crystal  symmetry  case  method  remark  result  expt.
C₂₀H₈Cl₄N₂  P2₁/c  at 4 GPa  rVV10  -  volume 9.9 Å^3/atom  C20H8Cl4N2 (P21/c) at ambient pressure: volume 11.88 Å³/atom (150 K, diffraction)
CeAu2Ga2  I4/mmm  -  DFT-PBEsol  -  ρ 11.39 g/cm^3; ⟨dNN⟩ 2.658 Å; unit cell dimension a 4.404 Å; c 10.13 Å; mean distance d_avg of the 5 nearest atoms from the Ga site 2.539 Å  -
RuIrNi₂Cu₈  I4/mmm  -  DFT (r2SCAN)  -  bulk modulus B 199 GPa  -
In₃AlN₂Sb₂  Cm  -  PET-MAD-S 1.6 (machine-learned potential)  without LO-TO splitting  maximum zone-center phonon frequency (no LO-TO splitting) 846 1/cm  -